Calculated properties

[r2SCAN+rVV10] monoclinic Hf2Te5 (#11): V/N = 30.4 Å³ per atom
[r2SCAN] tetragonal Ta2ReSi (#86), spin polarisation off: V/N = 15.9 Å³ per atom
[r2SCAN] orthorhombic MnMoO4 (#62): V/N = 14.0 Å³ per atom; vs observed: MnMoO4 (C2/m): volume = 14.23 Å³/atom (diffraction)
[r2SCAN+rVV10] tetragonal ZnGaAlSe4 (#82): V/N = 23.7 Å³ per atom
[r2SCAN] tetragonal LiFe2Ga4 (#139): V/N = 14.3 Å³ per atom
[r2SCAN] monoclinic RbInGeCl6 (#4): V/N = 32.7 Å³ per atom
[HSE06] monoclinic P3NO9 (#9): V/N = 12.8 Å³ per atom
[r2SCAN+rVV10] AgMo(PO4)F2 (P212121): V/N = 12.6 Å³ per atom
[r2SCAN+rVV10] tetragonal CuSnP (#129): V/N = 18.5 Å³ per atom
[r2SCAN] orthorhombic Cd2Zn3O5 (#36): V/N = 12.4 Å³ per atom
[r2SCAN] Zr3Ti3Cr6Ge5Si (P-62m): V/N = 15.8 Å³ per atom
[r2SCAN+U] CuCd2O3 (P21/c): V/N = 11.9 Å³ per atom
[r2SCAN+rVV10] hexagonal Ba5Bi3 (#193): V/N = 44.1 Å³ per atom
[r2SCAN] triclinic SrYGaTe4 (#2): V/N = 36.7 Å³ per atom
[r2SCAN] orthorhombic BaIr2O5 (#74): V/N = 13.5 Å³ per atom
[r2SCAN] tetragonal W3Ge2 (#139): V/N = 15.3 Å³ per atom
[r2SCAN] cubic Nb3Fe2CoB (#227): V/N = 13.9 Å³ per atom
[r2SCAN] rhombohedral ScRh3O6 (#148): V/N = 10.8 Å³ per atom
[r2SCAN] tetragonal KNa13LaTcSi4O20 (#82): V/N = 13.3 Å³ per atom
[r2SCAN] orthorhombic Nb7B2 (#59): V/N = 15.1 Å³ per atom
[r2SCAN] tetragonal FePd6Au (#123): V/N = 15.0 Å³ per atom
[r2SCAN+U] cubic LiCu4AlO8 (#216): V/N = 9.6 Å³ per atom
[r2SCAN] CoAlO3 (R32), no spin: V/N = 8.5 Å³ per atom
[r2SCAN+rVV10] orthorhombic Sc2Si2N4Se (#38): V/N = 13.5 Å³ per atom